First-principles data

Within r2SCAN meta-GGA, C1 Hf2 N3 Zr2 (#156) (external pressure of 1.5 GPa) is found to have an a of 3.178 Å, a c lattice constant of 10.96 Å, a D_calc of 10.29 g/cm³, a mean NN distance of 2.267 Å, a minimum first-shell distance around Zr of 2.271 Å and a longest Zr bond length in the first coordination shell of 2.342 Å.
Ge1 Hg3 O4 (#1) (-1.5% biaxial strain parallel to (100)) was studied in r2SCAN+D3(BJ), where its a equals 5.287 Å, its lattice constant b equals 5.439 Å, its c lattice constant equals 5.632 Å, its D_calc equals 9.000 g/cm³, its mean NN distance equals 1.894 Å and its minimum first-shell distance around Ge equals 1.737 Å.
HfPdSi (Pnma) (+3% biaxial strain in the (001) plane) was studied in r2SCAN meta-GGA, where its a equals 6.760 Å, its lattice constant b equals 3.986 Å, its c lattice constant equals 7.403 Å, its D_calc equals 10.42 g/cm³, its mean NN distance equals 2.571 Å and its minimum first-shell distance around Pd equals 2.478 Å. In the lab, HfPdSi (Pnma) shows a = 6.57, b = 3.874, c = 7.565 Å (diffraction, on the paper's own axes).
KCdCO3F (P-6m2) (at 6 GPa) was studied in r2SCAN meta-GGA, where its a equals 4.935 Å, its c lattice constant equals 4.330 Å, its D_calc equals 4.192 g/cm³, its mean NN distance equals 1.733 Å, its minimum first-shell distance around F equals 2.165 Å and its longest F bond length in the first coordination shell equals 2.165 Å. Experiment gives KCdCO3F (hexagonal KCaCO3F-type, P-6m2) at ambient pressure a = 5.129, c = 4.428 Å (300 K, powder XRD).
Ba1 Co2 O6 Sr1 (#123) (starting from the P4/mmm structure) was studied in r2SCAN meta-GGA, where its a equals 5.476 Å, its c lattice constant equals 3.834 Å, its D_calc equals 6.338 g/cm³, its mean NN distance equals 2.085 Å and its minimum nearest-neighbour distance for Co equals 1.917 Å.
Within r2SCAN meta-GGA, B2 ScRu (Pm-3m) is found to have an a of 3.200 Å, a D_calc of 7.400 g/cm³ and a mean NN distance of 2.771 Å. As measured, ScRu (Pm-3m) has a = 3.203 Å (experimental lattice constant quoted from earlier work) and a density of 7.4 g/cm³ (B2).
Sc2Se3 (scandium sesquiselenide) (#70) (uniaxial strain ∥ [001]: -1.5%) was studied in r2SCAN meta-GGA, where its a equals 7.776 Å, its lattice constant b equals 10.91 Å, its c lattice constant equals 22.76 Å, its D_calc equals 4.498 g/cm³, its mean NN distance equals 2.689 Å and its minimum first-shell distance around Se equals 2.689 Å. Experimentally, Sc2Se3 (Fddd) has a = 7.668, b = 10.846 Å (diffraction cell quoted from ICSD 651804, on the paper's own axes). Experimentally, unstrained Sc2Se3 (Sc2S3 type, orthorhombic, Fddd) has a density of 4.55 g/cm³ (298 K).
Within r2SCAN meta-GGA, Bi4 La5 Sb1 (#87) is found to have an a of 10.49 Å, a c lattice constant of 6.638 Å, a D_calc of 7.505 g/cm³, a mean NN distance of 3.304 Å, a minimum first-shell distance around La of 3.291 Å and a longest La bond length in the first coordination shell of 3.339 Å.
C30H36Br2N2O4 (#2) (external pressure of 0.5 GPa) was studied in r2SCAN+D3(BJ) (remark: doubtful: two programs disagree under rVV10), where its a equals 4.459 Å and its c lattice constant equals 17.96 Å. Experiment gives C30H36Br2N2O4 (P-1) a = 4.681, b = 8.334, c = 18.206 Å (153 K, X-ray diffraction, on the paper's own axes).
Ta2 V3 W1 (#166) (+1% biaxial strain parallel to (11-20)) was studied in r2SCAN meta-GGA, where its a equals 5.099 Å, its c lattice constant equals 12.63 Å, its D_calc equals 12.36 g/cm³, its mean NN distance equals 2.677 Å, its minimum first-shell distance around Ta equals 2.964 Å and its longest Ta bond length in the first coordination shell equals 3.147 Å.
Mo3 Ti4 (#8) (+1% biaxial strain parallel to (010)) was studied in r2SCAN meta-GGA, where its a equals 10.14 Å, its lattice constant b equals 3.149 Å, its c lattice constant equals 7.261 Å, its D_calc equals 6.953 g/cm³, its mean NN distance equals 2.658 Å and its minimum first-shell distance around Mo equals 2.586 Å.
Xe (xenon) (#194) (external pressure of 3 GPa) was studied in HSE06+D3, where its a equals 4.006 Å, its c lattice constant equals 6.542 Å, its D_calc equals 4.796 g/cm³, its mean NN distance equals 4.006 Å, its minimum first-shell distance around Xe equals 4.006 Å and its longest Xe bond length in the first coordination shell equals 4.006 Å. In experiments on Xe (P63/mmc), a = 4.34 Å (film, 26 K). In experiments on Xe (solid, Fm-3m) at ambient pressure, the density is 3.77 g/cm³ (solidified gas).
Within rVV10, C38H40Cl6N6O2S2 (#2) (external pressure of 2 GPa) is found to have an a of 7.835 Å, a lattice constant b of 9.309 Å, a c lattice constant of 13.55 Å, a D_calc of 1.650 g/cm³, a mean NN distance of 1.203 Å and a minimum first-shell distance around Cl of 1.776 Å. In experiments on C38H40Cl6N6O2S2 (P-1), a = 8.365, b = 10.028, c = 14.09 Å (single crystal, 173 K, single-crystal X-ray diffraction, on the paper's own axes).
Pt5SSe4Te5 (P3m1) was studied in r2SCAN+D3(BJ), where its a equals 3.888 Å, its c lattice constant equals 25.34 Å, its D_calc equals 9.815 g/cm³, its mean NN distance equals 2.597 Å, its minimum first-shell distance around Se equals 2.547 Å and its longest Se bond length in the first coordination shell equals 2.580 Å.
Within HSE06 hybrid DFT, wurtz-kesterite CZSiS (uniaxial strain ∥ [100]: -0.5%) is found to have an a of 6.113 Å, a lattice constant b of 6.420 Å, a c lattice constant of 9.640 Å, a D_calc of 3.957 g/cm³, a mean NN distance of 2.203 Å and a minimum first-shell distance around Cu of 2.305 Å. As measured, Cu2ZnSiS4 (Pc) has a = 6.134 Å (synchrotron powder X-ray diffraction, on the paper's own axes). As measured, unstrained Cu2ZnSiS4 (orthorhombic, Pmn21) has a density of 3.94 g/cm³.
RbMgCuTe2 (I-4m2) (+3% uniaxial strain along [110]) was studied in HSE06 hybrid DFT, where its a equals 4.471 Å, its c lattice constant equals 15.46 Å, its D_calc equals 4.608 g/cm³, its mean NN distance equals 2.977 Å, its minimum first-shell distance around Mg equals 2.768 Å and its longest Mg bond length in the first coordination shell equals 3.230 Å.
Within r2SCAN+D3(BJ), TiPt3S3Te4Se (Cm) (+1.6% biaxial strain in the (100) plane) is found to have an a of 23.10 Å, a lattice constant b of 3.804 Å, a c lattice constant of 6.421 Å, a D_calc of 7.899 g/cm³, a mean NN distance of 2.507 Å and a minimum first-shell distance around S of 2.368 Å.
monoclinic AlNbO4 (C2/m) (-0.75% uniaxial strain along [010]) was studied in HSE06 hybrid DFT, where its a equals 12.14 Å, its lattice constant b equals 3.733 Å, its c lattice constant equals 6.466 Å, its D_calc equals 4.376 g/cm³, its mean NN distance equals 1.853 Å and its minimum first-shell distance around Nb equals 1.780 Å. In experiments on AlNbO4 (C2/m), a = 12.156, b = 3.735, c = 6.489 Å (X-ray powder diffraction, on the paper's own axes).
MnP-type iridium monosilicide (uniaxial strain ∥ [010]: +1.5%) was studied in r2SCAN meta-GGA, where its a equals 5.526 Å, its lattice constant b equals 3.318 Å, its c lattice constant equals 6.223 Å, its D_calc equals 12.82 g/cm³, its mean NN distance equals 2.409 Å and its minimum first-shell distance around Ir equals 2.409 Å. As measured, IrSi (Pnma) has a = 5.546 Å (powder, on the paper's own axes). As measured, unstrained IrSi (Pnma) has a density of 13.065 g/cm³ (X-ray).
Cd3Sn2Se2Te3 (C2/m) (+1.5% biaxial strain in the (001) plane) was studied in r2SCAN meta-GGA, where its a equals 14.40 Å, its lattice constant b equals 4.392 Å, its c lattice constant equals 10.48 Å, its D_calc equals 6.525 g/cm³, its mean NN distance equals 2.870 Å and its minimum first-shell distance around Cd equals 2.822 Å.
Within r2SCAN meta-GGA, perovskite YGaO3 (Pnma) is found to have an a of 5.544 Å, a lattice constant b of 7.558 Å, a c lattice constant of 5.263 Å, a D_calc of 6.225 g/cm³ and a mean NN distance of 2.035 Å.
Within r2SCAN meta-GGA, As2 Ga6 In1 Sb5 (#160) (-1.5% biaxial strain parallel to (0001)) is found to have an a of 4.228 Å, a c lattice constant of 74.07 Å, a D_calc of 5.612 g/cm³, a mean NN distance of 2.563 Å, a minimum first-shell distance around In of 2.616 Å and a longest In bond length in the first coordination shell of 2.828 Å.
Within r2SCAN meta-GGA, Co1 Ga5 La1 (#123) is found to have an a of 4.300 Å, a c lattice constant of 6.983 Å, a D_calc of 7.028 g/cm³ and a mean NN distance of 2.650 Å.
antiperovskite Ca3SnO (uniaxial strain ∥ [111]: -1.5%) was studied in HSE06 hybrid DFT, where its a equals 4.815 Å, its D_calc equals 3.792 g/cm³, its mean NN distance equals 2.603 Å, its minimum first-shell distance around Sn equals 3.385 Å, its longest Sn bond length in the first coordination shell equals 3.424 Å and its average transverse strain equals 0.217 %. As measured, unstrained Ca3SnO (antiperovskite, Pm-3m) has a = 4.834 Å.
Ga2 Ru1 (#70) (+0.5% biaxial strain parallel to (001)) was studied in HSE06 hybrid DFT, where its a equals 4.750 Å, its lattice constant b equals 8.213 Å, its c lattice constant equals 8.654 Å, its D_calc equals 9.464 g/cm³, its mean NN distance equals 2.553 Å and its minimum first-shell distance around Ga equals 2.553 Å. As measured, Ga2 Ru1 (orthorhombic TiSi2 type, Fddd) has a = 8.19, c = 8.712 Å (ceramic, powder XRD, on the paper's own axes).
Within r2SCAN+D3(BJ), MoTe2 (molybdenum(IV) telluride) (#11) (external pressure of 0.5 GPa) is found to have an a of 6.321 Å, a lattice constant b of 3.494 Å, a c lattice constant of 13.77 Å, a D_calc of 7.684 g/cm³, a mean NN distance of 2.730 Å and a minimum first-shell distance around Te of 2.695 Å. Experimentally, MoTe2 (P21/m) has a = 6.313, b = 3.471, c = 13.805 Å (powder XRD, on the paper's own axes). Experimentally, MoTe2 (β, monoclinic, P21/m) at ambient pressure has a density of 7.67 g/cm³.
Within r2SCAN meta-GGA, Ag1 Au1 Ga4 Pt2 (#6) (-1% biaxial strain parallel to (010)) is found to have an a of 5.801 Å, a lattice constant b of 3.567 Å, a c lattice constant of 6.437 Å, a D_calc of 12.14 g/cm³, a mean NN distance of 2.531 Å and a minimum first-shell distance around Pt of 2.483 Å.
O4 Ta1 Ti1 (#88) (external pressure of 20 GPa) was studied in r2SCAN meta-GGA, where its a equals 4.834 Å, its c lattice constant equals 9.801 Å, its D_calc equals 8.491 g/cm³, its mean NN distance equals 1.934 Å and its average distance from the Ti site to its 8 nearest neighbors equals 2.161 Å.
Ta7 Ti1 (#123) was studied in r2SCAN meta-GGA, where its a equals 4.676 Å, its c lattice constant equals 6.578 Å, its D_calc equals 15.17 g/cm³, its mean NN distance equals 2.855 Å, its minimum first-shell distance around Ti equals 2.865 Å and its longest Ti bond length in the first coordination shell equals 2.865 Å.
Within r2SCAN meta-GGA, Al4 Co1 Ni1 Ru2 (#123) is found to have an a of 4.164 Å, a c lattice constant of 5.753 Å, a D_calc of 7.119 g/cm³ and a mean NN distance of 2.526 Å.
Within r2SCAN+D3(BJ), CH4N2S (thiocarbamide) (#18) (external pressure of 0.5 GPa) (remark: doubtful) is found to have an a of 3.867 Å.
Within HSE06 hybrid DFT, beta-cesium lead tribromide (uniaxial strain ∥ [001]: -2%) is found to have an a of 8.324 Å, a c lattice constant of 5.913 Å, a D_calc of 4.700 g/cm³, a mean NN distance of 3.137 Å, a minimum first-shell distance around Cs of 3.743 Å and a longest Cs bond length in the first coordination shell of 4.162 Å. Experiment gives unstrained CsPbBr3 (orthorhombic, Pnma) a density of 4.86 g/cm³.